Simulation summary

Q: What does r²SCAN give for a neutral S vacancy (V_S) in YCu₂ScS₄ (Pm) (S-rich chemical potentials)?
A: The defect formation energy is 3.43 eV.

Q: What does r²SCAN+rVV10 give for MgIn₄ON₄ (Pmn2₁)?
A: The energy of formation is -0.63 eV per atom.

Q: What does r²SCAN give for the (001) face of Ti₂TaSiB₂ (Cmcm)?
A: The surface energy is 2.66 J/m².

Q: What does r²SCAN give for Dy₅Tc(BO₃)₆ (P-1) (remark: 4f levels left out)?
A: The computed band gap is 0.92 eV.

Q: What does r²SCAN give for the (10-1) face of Ca₅Zn₃Ge₄O₁₆ (P-1)?
A: The surface energy is 1.17 J/m².

Q: What does r²SCAN give for the (112) face of TaCoNi₂ (I4/mmm)?
A: The work function is 4.96 eV.

Q: What does r²SCAN give for Th₃NiPt₂ (Cmcm)?
A: The energy of formation is -0.98 eV per atom.

Task: estimate the DD-r²SCANH with spin-orbit coupling result for Ca₂ThBrF₅ (R-3m).
Answer: excess of the least direct gap over the band gap by DD-r2SCANH 0.45 eV

Q: What does r²SCAN+rVV10 give for SiI2 (P63/m)?
A: The net moment is 0.00 μB per atom.

Task: estimate the r²SCAN result for interstitial H in Sc6V21C26 (Fm-3m).
Answer: binding energy of one added H atom 1.09 eV, volume that one added H atom takes up 0.5 Å³ and change of the cell's net moment with one H atom added 0.00 μB

Q: What does r²SCANh give for MgAl₂Se₄ (R-3m)?
A: The net moment is 0.00 μB per atom.

Task: estimate the the study of adsorption in HSE06 (starting from r²SCAN's structures) result for the (001) face of ordered Hf₀.₅Ti₀.₅O₂ (C2/m).
Answer: adsorption energy of H2O by HSE06 -0.64 eV, adsorption energy of NH3 by HSE06 -0.91 eV and adsorption energy of H2O less that of NH3 by HSE06 0.26 eV

Q: What does r²SCAN give for LaCu₂Si (P6₃/mmc)?
A: The spin polarisation of the current, negative for the minority spin is -10 %, the lowest plasma frequency of any direction is 3.40 eV, the highest plasma frequency of any direction is 4.52 eV, the resistivity times mean free path is 17.3 10⁻¹⁶ Ω m², the resistivity times mean free path, along the best axis is 15.9 10⁻¹⁶ Ω m² and the resistivity times mean free path, along the worst axis is 21.0 10⁻¹⁶ Ω m².

Q: What does HSE give for MgBe₂H₆ (Ibam)?
A: The computed least direct gap is 6.28 eV.

Q: What does r²SCAN+rVV10 give for LaC₉ (Amm2)?
A: The energy of formation is -0.09 eV per atom.

Q: What does r²SCAN give for Y₃Ni₂ (C2/m)?
A: The shear modulus is 24 GPa and the Young's modulus is 64 GPa.

Q: What does r²SCAN give for ZrTaGa₄ (Pmma)?
A: The energy of formation is -0.39 eV per atom.

Task: estimate the HSE result for YBiW₂N₆ (R3).
Answer: volume 12.5 Å³ per atom

Q: What does r²SCAN+rVV10 give for Cs₂(N₃)I (P4/mbm)?
A: The shear modulus is 9 GPa and the Young's modulus is 24 GPa.

Q: What does r²SCAN give for Ir (C2/m)?
A: The volume is 14.6 Å³ per atom.
In experiments on Ir (Fm-3m), the volume is 14.15 Å³/atom (diffraction).

Q: What does r²SCAN give for ordered Hf₀.₅Zr₀.₅Ru (Fm-3m)?
A: The volume is 17.1 Å³ per atom.

Task: estimate the r²SCAN result for the (102) face of Cd₂PCl (I-42d).
Answer: surface energy 0.42 J/m²

Task: estimate the r²SCAN result for ScFeSi (Pnma) (non-spin-polarized).
Answer: density 4.93 g/cm³, cohesive energy 4.97 eV/atom and states at Fermi level 1.126 per eV per atom

Task: estimate the r²SCAN result for Sr2V2AsO3 (P2/c).
Answer: volume 15.4 Å³ per atom

Q: What does r²SCAN give for the (211) face of OsTeSe (P2₁3) (remark: may be polar)?
A: The surface energy is 1.27 J/m².

Q: What does r²SCAN give for the (100) surface of Rh4Zr3Te4 (I-42m) (remark: on (100), next to Rh)?
A: The barrier to splitting adsorbed H2 in r2SCAN is 0.00 eV, the transition-state energy for splitting H2 in r2SCAN is -0.80 eV and the energy of H2's fragments side by side in r2SCAN is -0.98 eV.

Task: estimate the RPBE result for the (111) face of Mg₄Rh₄Pt₃Ge₆ (Pm-3n).
Answer: adsorption energy of H by RPBE -0.31 eV, adsorption energy of OH by RPBE -0.23 eV and adsorption energy of H less that of OH by RPBE -0.08 eV

Task: estimate the r²SCAN+rVV10 result for Li₃InO₃ (R-3c).
Answer: computed band gap 2.35 eV

Q: What does r²SCAN give for YSi₃ (P-6m2)?
A: The net moment is 0.00 μB per atom.

Q: What does r²SCAN give for Zr₃Ru₂Pb₂ (I4/mmm)?
A: The density is 9.72 g/cm³, the energy above competing phases is 129 meV/atom, the cohesive energy is 5.42 eV/atom and the states at Fermi level is 0.69 per eV per atom.

Task: estimate the r²SCAN result for the (100) face of La₂Tm₃Ru₂ (P-1).
Answer: surface energy 0.88 J/m²

Task: estimate the r²SCAN result for Ba₄Cu₇Sc₂AlO₆ (I4/mmm).
Answer: energy of formation -1.82 eV per atom